First-principles data

At the r²SCAN level, Sr2Si5N8 (Pmn21) shows a formation enthalpy of -1.39 eV atom⁻¹.

At the r²SCAN level, Mg2Ir2Zn (Immm) shows a volume per atom of 16.9 Å^3/atom.

According to r²SCAN+rVV10, Rb3Sr2NbO6 (C2/m) has a shear modulus μ of 43 GPa and an E-modulus of 108 GPa.

According to r²SCAN, MgTiPt6 (Fm-3m) has a K0 of 235 GPa.

According to r²SCAN, Co2RhPt(001) (P2/m) (slab: large) has a r²SCAN ΔE_ads(O) of 0.37 eV.

At the r²SCAN level, ScReC2(20-23) (P63/mmc) shows a surface energy of 2.59 J/m².

At the r²SCAN level, SrZrN2 (R-3m) (elements: metals) shows an E_form of the lowest-energy stoichiometric antisite pair of 2.07 eV.

At the r²SCAN+rVV10 level, ZnAs2O4 (P4/mnc) shows a volume per atom of 15.3 Å^3/atom. Experiment gives ZnAs2O4 (P21/c) a volume of 14.33 Å³/atom (diffraction).

According to r²SCAN, HfZr2N(061) (Cmc21) has a surface energy of 1.94 J/m².

According to r²SCAN, La2PdGe (P21/m) has a K0 of 64 GPa.

According to HSE, RbPaSb2 (R-3m) has a calculated VBM–CBM gap of 1.41 eV.

At the r²SCAN level, Pd5RhTe4(110) (C2) shows a r2SCAN molecular adsorption energy of H2S of -0.90 eV.